* ScLiS2 (space group R-3m, rhombohedral): DFT (PBEsol) cell length a 3.648 Å, cell parameter along the c axis 17.99 Å [measured: a = 3.687, c = 18.318 Å (α-NaFeO2 type)]
* SnSiO4 (space group C222_1, orthorhombic): DFT (PBEsol) CBM effective mass 0.54 m₀
* α-germanium monoselenide (space group Pnma, orthorhombic), two-dimensional (2D) nanosheet, 3 ML: HSE06@PBE CBM depth below vacuum 3.41 eV [measured: GeSe (Pnma): electron affinity = 4.27 eV (ionisation energy less the band gap)]
* AlCuNi (space group P3m1, trigonal): DFT (PBE) cell length a 2.685 Å, cell parameter along the c axis 6.040 Å, ρ 6.571 g/cm³, mean distance to the closest neighbouring atom 2.490 Å, minimum distance between any two atoms 2.455 Å
* zinc-blende boron monoarsenide(110) surface, d_slab = 11.8 Å: DFT (PBE) VBM depth below vacuum 5.09 eV
* NiPtFe2 (space group Pmmm, orthorhombic): PET-OMat-S (machine-learned potential) arithmetic mean of the Voigt and Reuss shear moduli 84.33 GPa, VRH Young's modulus 218.4 GPa, Poisson's ratio (Hill) 0.295, vL (polycrystal) 4.918 km s⁻¹, polycrystalline transverse sound velocity 2.653 km s⁻¹, θD^el 378.3 K
* omega-phase titanium(11-20) surface, d_slab = 11.3 Å: DFT (PBE) work function φ 4.42 eV [measured: Ti (P63/mmc): work function = 4.3 eV]
* ZnMgO2 (space group R-3m, rhombohedral), neutral vacancy on the oxygen sublattice (V_O) (next to 6 Mg), 32-atom simulation cell, with respect to the elemental phases: MACE-MPA-0+D3(BJ) (machine-learned potential) ΔEf 7.39 eV
* Sn4Se7S (space group R3m, rhombohedral): DFT (PBE) ρ 5.293 g/cm³, mean distance to the closest neighbouring atom 2.707 Å, cell length a 7.744 Å, cell parameter along the c axis 19.20 Å, S–neighbour distance averaged over the 3 closest atoms 2.632 Å, Se–neighbour distance averaged over the 3 closest atoms 2.747 Å
* W2SSeTe2 (space group P3m1, trigonal), chlorine atom occupying a tellurium lattice site (Cl_Te) (site 1 of 2), 1/8 substitution: rev-vdW-DF2 substitutional energy 0.04 eV
* Al2GaInO6 (space group Cm, monoclinic), zinc atom occupying an aluminum lattice site (Zn_Al) (6-fold site), 1/6 substitution: DFT (PBE) net spin magnetic moment per cell 1 μ_B, largest single-site spin moment (m_max) 0.126 μ_B
* BiSbSTe2 (space group R3m, rhombohedral), two-dimensional (2D) nanosheet, number of layers: 1: PBEsol+D3(BJ) theoretical lowest direct bandgap 0.963 eV
* AuPdSn2 (space group P-3m1), (11-20) surface, 6.3 Å film: DFT (PBE) work function φ 4.15 eV
* V2NbHfO8 (space group Pmmm, orthorhombic): DFT (r2SCAN) (remark: doubtful: it includes the strain energy of another functional's geometry) E_form -2.95 eV per atom
* Al4Ni3Pt (space group R3, rhombohedral), gallium atom occupying an aluminum lattice site (Ga_Al) (next to 6 Al, 6 Ni and 1 Pt), 12.5% Ga-doped: DFT (PBEsol) (remark: doubtful) electronic density of states near the Fermi level (within about 0.4 eV) 0.263 states/eV per atom
* WTaTi2Si4 (space group Pmm2, orthorhombic): SCAN electronic density of states near the Fermi level (within about 0.4 eV) 0.436 states/eV per atom